{"compound": "ZnCN2 (zinc cyanamide)", "space_group": "R-3m", "method": "HISS", "theoretical minimum vertical band gap [eV]": 5.445}
{"compound": "monoclinic barium carbonate", "system": "at 12 GPa", "method": "mTASK", "theoretical minimum vertical band gap [eV]": 6.870}
{"compound": "PbHgCl6", "space_group": "R-3", "method": "hybrid DFT (HSE06)", "theoretical minimum vertical band gap [eV]": 1.641}
{"compound": "CaSrNCl", "space_group": "R3m", "method": "GW (G0W0 from r2SCAN)", "theoretical minimum vertical band gap [eV]": 3.601}
{"compound": "Pb2Zn2SeS3", "space_group": "Pm", "method": "hybrid DFT (HSE06)", "theoretical minimum vertical band gap [eV]": 2.602}
{"compound": "PbRhHfLi", "space_group": "F-43m", "method": "hybrid DFT (HSE06)", "theoretical minimum vertical band gap [eV]": 2.041}
{"compound": "KAgH2", "space_group": "R3m", "method": "DFT (PBEsol)", "theoretical minimum vertical band gap [eV]": 1.339}
{"compound": "Cs2AgAs", "space_group": "Cmcm", "system": "+3% biaxial strain in the (001) plane", "method": "HISS+SOC", "theoretical minimum vertical band gap [eV]": 1.820}
{"compound": "wurtzite ZnTe", "space_group": "P63mc", "system": "+3% biaxial strain in the (11-20) plane, other dimensions held", "method": "hybrid DFT (HSE06)", "theoretical minimum vertical band gap [eV]": 1.769, "ΔE vs. the undeformed cell [meV per atom]": 17.16, "average in-plane stress (σxx + σyy)/2 (tensile > 0) [GPa]": 2.968, "experimental value": "ZnTe (P63mc): band gap 2.3 eV (nanostructure, micro-photoluminescence of single nanowires at room temperature)"}
{"compound": "HfGeO4", "space_group": "Cmmm", "method": "evGW0@r2SCAN", "theoretical minimum vertical band gap [eV]": 3.904}
{"compound": "AlSe", "space_group": "R-3m", "method": "rev-vdW-DF2", "theoretical minimum vertical band gap [eV]": 1.847}
{"compound": "PbIn2CaBr6", "space_group": "R3", "system": "-3% uniaxial strain along [0001]", "method": "rev-vdW-DF2", "theoretical minimum vertical band gap [eV]": 2.894}
{"compound": "ZnCu2GeS3Te", "space_group": "Cm", "system": "+1.5% shear strain between [001] and [010]", "method": "DFT-LDA", "remark": "doubtful: the gap is so narrow that the bands may be crossed or inverted", "theoretical minimum vertical band gap [eV]": 0.104}
{"compound": "Li7O2I3", "space_group": "I4/mmm", "system": "on the lattice of Li7O2Br3", "method": "DFT (PBEsol)", "theoretical minimum vertical band gap [eV]": 4.357}
{"compound": "Al4InP3As2", "space_group": "R3m", "system": "at 1.5 GPa", "method": "hybrid DFT (HSE06)", "theoretical minimum vertical band gap [eV]": 2.653}
{"compound": "Ga3CuAs2Se2", "space_group": "P-4m2", "system": "at 3 GPa", "method": "DFT (r2SCAN)", "theoretical minimum vertical band gap [eV]": 0.509}
{"compound": "InAl4P5", "space_group": "R3m", "method": "WC", "theoretical minimum vertical band gap [eV]": 1.948}
{"compound": "HgNiF6", "space_group": "R-3", "method": "GW (G0W0 from r2SCAN)", "theoretical minimum vertical band gap [eV]": 3.515}
{"compound": "TiLi3NaS4", "space_group": "P-43m", "method": "DD-r2SCANH", "theoretical minimum vertical band gap [eV]": 5.131}
{"compound": "Mg4SSe2Te", "space_group": "R3m", "method": "hybrid DFT (HSE06)", "theoretical minimum vertical band gap [eV]": 2.341, "hole effective mass (harmonic mean over directions) [m_0]": 0.487}
{"compound": "MgSiAs2", "space_group": "Pna21", "method": "r2SCAN+D3(BJ)", "theoretical minimum vertical band gap [eV]": 1.988, "experimental value": "MgSiAs2 (I-42d): band gap 1.83 eV"}
{"compound": "wurtzite indium nitride", "system": "-4.5% biaxial strain in the (10-10) plane", "method": "hybrid DFT (HSE06)", "theoretical minimum vertical band gap [eV]": 0.719, "experimental value": "unstrained InN (P63mc): band gap 0.7 eV (approximate)"}
{"compound": "RbCdIrBr4Cl2", "space_group": "C2", "system": "+3.6% biaxial strain in the (100) plane, other dimensions held", "method": "hybrid DFT (HSE06)", "theoretical minimum vertical band gap [eV]": 3.344}
{"compound": "KLi4NBr2", "space_group": "R-3m", "method": "hybrid DFT (HSE06)", "theoretical minimum vertical band gap [eV]": 2.127, "hole effective mass (harmonic mean over directions) [m_0]": 1.062, "arithmetic mean of the Voigt and Reuss shear moduli [GPa]": 16.57, "VRH Young's modulus [GPa]": 42.04, "stiffness matrix element C11 [GPa]": 48.76, "stiffness matrix element C12 [GPa]": 23.68}
{"compound": "Ga2MgGeN4", "space_group": "I-42m", "system": "on the lattice of MgAl2GeN4", "method": "hybrid DFT (HSE06)", "theoretical minimum vertical band gap [eV]": 3.829}
{"compound": "orthorhombic silver aluminate", "system": "+4.5% uniaxial strain along [001], other dimensions held", "method": "vdW-DF-C09", "theoretical minimum vertical band gap [eV]": 0.937}
{"compound": "B3 aluminum arsenide", "system": "-0.5% biaxial strain in the (111) plane", "method": "DFT (r2SCAN)", "theoretical minimum vertical band gap [eV]": 2.677, "experimental value": "unstrained AlAs (F-43m): smallest direct gap 3.0 eV (298 K)"}
{"compound": "BiNO2F6", "space_group": "Cmmm", "system": "at 3 GPa", "method": "r2SCAN-L", "theoretical minimum vertical band gap [eV]": 3.358}
{"compound": "MgCN2 (magnesium cyanamide)", "space_group": "P63/mmc", "system": "at 4.5 GPa", "method": "DD-RSH-CAM", "theoretical minimum vertical band gap [eV]": 6.902}
{"compound": "MgTe (magnesium telluride)", "space_group": "R-3m", "system": "-2% uniaxial strain along [11-20]", "method": "HSE06+D3(BJ)", "theoretical minimum vertical band gap [eV]": 3.026, "experimental value": "unstrained MgTe (F-43m): band gap 3.5 eV (quoted in the Experimental column of Table 1)"}
{"compound": "BaScLiSSe2", "space_group": "Cmcm", "method": "GW (G0W0 from r2SCAN)", "theoretical minimum vertical band gap [eV]": 2.865}
{"compound": "SrO3", "space_group": "Aea2", "system": "at 15 GPa", "method": "DFT (r2SCAN)", "theoretical minimum vertical band gap [eV]": 3.126}